DFT (r2SCAN) gives the zinc blende Si0.5Ge0.5 (110) surface (3.9 Å thick hydrogen-passivated film) a CBM depth below vacuum of 2.71 eV.

DFT (r2SCAN) gives neutral V_O (site 3 of 3) in ordered Ge0.25Si0.75O2 [Cmmm] (relative to the pure elements, supercell of 24 atoms) (remark: doubtful: it includes the strain energy of another functional's geometry) a formation energy of 5.24 eV.

MACE-MPA-0 (machine-learned potential) gives In2AlGaO6 [R3] a heat of formation of -2.09 eV atom⁻¹.

optB88-vdW predicts that neutral B_i in C15 HfZn2 (24 atoms/cell) has a DOS near EF (about ±0.4 eV) of 0.744 states/eV per atom.

DFT (r2SCAN) predicts that Si substituting for B in calcite-type GaBO3 [R-3c] (1 in 8) has a lattice parameter a of 4.607 Å, a c-axis length of 14.47 Å, an average distance from the impurity site to the 3 nearest atoms of 1.670 Å and a lattice volume change on a per-atom basis of 3.454 %.

DFT (PBEsol) gives the (010) surface of Al3NPAs [Imm2] (3.7 Å film) a valence band maximum below the vacuum level of 5.00 eV.

DFT (PBE) predicts that the LaCoSi (100) surface [P4/nmm] (t_film = 8.1 Å) has a computed energy gap of 0.00 eV.

DFT (LDA) predicts that the ordered Ta0.5Nb0.5P (100) surface [Imm2] (t_film = 5.0 Å) has a work function φ of 4.77 eV.

DFT (PBE) gives a thin (110)-oriented layer of GaCo (thickness t ≈ 12 Å) a DOS near EF (about ±0.2 eV) of 0.595 states/eV per atom.

MS2 gives a thin (311)-oriented layer of aluminium (thickness ≈ 11 Å, In substituted for the outermost Al) (remark: doubtful) a work function φ of 4.03 eV.

MACE-MPA-0 (machine-learned potential) predicts that CdMgZnO3 [Cm] has a volume per atom of 13.7 Å³ per atom.

HSE06@PBE gives the SnSi2Ge3 (010) surface [Imm2] (12.1 Å thick hydrogen-passivated film) a computed energy gap of 1.17 eV.

DFT (PBE) predicts that a neutral Al vacancy in wurtzite AlN [P63mc] (36-atom cell) has a M_tot per cell of 3.001 μ_B and a highest spin magnetic moment among all atomic sites of 0.417 μ_B.

PBE+D3(BJ) gives a sheet of SnSSe [P63mc] (1 layer) (remark: doubtful) a CBM depth below vacuum of 5.38 eV.

DFT (PBEsol) predicts that a neutral Cd vacancy in CdZnSeTe [R3m] (28-atom cell) has a highest spin magnetic moment among all atomic sites of 0.001 μ_B.

LAK predicts that Mg3CdSSeTe2 [Pmm2] (remark: doubtful) has a hole effective mass mh* harmonically averaged over directions of 0.485 mₑ.

PBE+D3(BJ) gives AgCuS2 [P21/c] (remark: doubtful: it includes the strain energy of another functional's geometry) a heat of formation of -0.09 eV atom⁻¹.

DFT (PBEsol) predicts that ordered Hf0.25Zr0.75C [Pm-3m] has a heat of formation of -0.96 eV atom⁻¹.

MACE-MPA-0+D3(BJ) (machine-learned potential) predicts that HfZrO4 [Cmmm] has a heat of formation of -3.64 eV atom⁻¹.

PBEsol0 predicts that a 2D slab of GeBi2Te4 [R3m] (1 ML) has a computed Eg (direct) of 1.355 eV. As measured, bulk GeBi2Te4 (R-3m) has a band gap of 0.2 eV.

DFT (PBE) predicts that the β-GaAlO3 (001) surface (t_film = 11.2 Å) has a computed energy gap of 1.34 eV. Experiment gives GaAlO3 (alloy, R-3c) a band gap of 6.45 eV (film, XPS energy-loss onset).

rev-vdW-DF2 gives Hf_Zr in hexagonal Laves phase ZrOs2 (1-in-12 replacement) a DOS near EF (about ±0.4 eV) of 0.895 states/eV per atom.

SCAN predicts that the ordered CdS0.2Te0.8 (11-20) surface [R3m] (t_film = 6.9 Å) has a CBM depth below vacuum of 3.91 eV.

DFT (PBEsol) predicts that the titanium(III) nitride (001) surface (t_film = 18.9 Å) has an average distance from each atom to its closest neighbor of 2.066 Å, a film thickness measured between the outermost atomic centers of 16.92 Å and a shortest nearest-neighbor distance of 1.968 Å.

DFT (PBEsol) gives Ni2PdSb4 [C2/m] a volume per atom of 19.3 Å³ per atom.

MACE-MPA-0 (machine-learned potential) gives the Al4GeO8 (001) surface [C2/m] (t_film = 7.6 Å) a surface energy of 1.14 J m-2.

DFT (LDA) gives the (110) surface of PtAl [P4/mmm] (13.5 Å film) a DOS near EF (about ±0.2 eV) of 0.322 states/eV per atom.

HSE03 predicts that the ytterbium(II) telluride (001) surface [Fm-3m] (t_film = 15.6 Å) (remark: 4f levels left out) has a computed energy gap of 2.03 eV. In experiments on bulk YbTe (Fm-3m), the band gap is 1.75 eV (upper end of a quoted experimental range).

r2SCAN+rVV10 predicts that the zirconium sulfocarbide MAX phase (11-20) surface (t_film = 5.1 Å) (remark: doubtful: it includes the strain energy of another functional's geometry) has a surface energy of 2.52 J m-2.

DFT (PBE) gives the (010) surface of IrPtGe2 [Pmc21] (6.3 Å film) an average distance from each atom to its closest neighbor of 2.433 Å, a film thickness measured between the outermost atomic centers of 4.734 Å and a shortest nearest-neighbor distance of 2.420 Å.

DFT (r2SCAN) predicts that Pb_Hf (site 1 of 2) in ordered Hf0.75Zr0.25N [Imm2] (8.33% Pb-doped) has a DOS near EF (about ±0.4 eV) of 0.237 states/eV per atom.

DFT (LDA) predicts that the Ag2CuAl (010) surface [Cm] (t_film = 7.4 Å) has a DOS near EF (about ±0.2 eV) of 0.358 states/eV per atom.